Simulation summary

Cs2LiF3 (#12) | HSE06 | calculated bandgap: 8.0 eV
RbSiAsS4 (#11) | HSE06 | calculated bandgap: 2.9 eV
Rb3Au3Cl8 (#15) | HSE06 | calculated bandgap: 1.0 eV
SrAlGeH (P3m1) | HSE06 | calculated bandgap: 1.2 eV
sulvanite (Cu3VS4) | HSE06 | calculated bandgap: 2.0 eV [measured: band gap 1.55 eV (powder, optical spectroscopy)]
Li3Tb2TmSe6 (#12) | HSE06 (remark: 4f levels left out) | calculated bandgap: 2.4 eV
C12H16N6NiO2S2 (#2) | HSE06 | calculated bandgap: 3.2 eV
MnFe5 (#65) | r2SCAN | calculated bandgap: 0.0 eV
Rb2BaNp2S7 (#139) | HSE06 | calculated bandgap: 1.2 eV
ScAuGe (#216) | HSE06 | calculated bandgap: 0.5 eV
Cs2AgAmBr6 (#225) | HSE06 | calculated bandgap: 2.0 eV
Ca13In6F43 (R3) | r2SCAN | calculated bandgap: 0.0 eV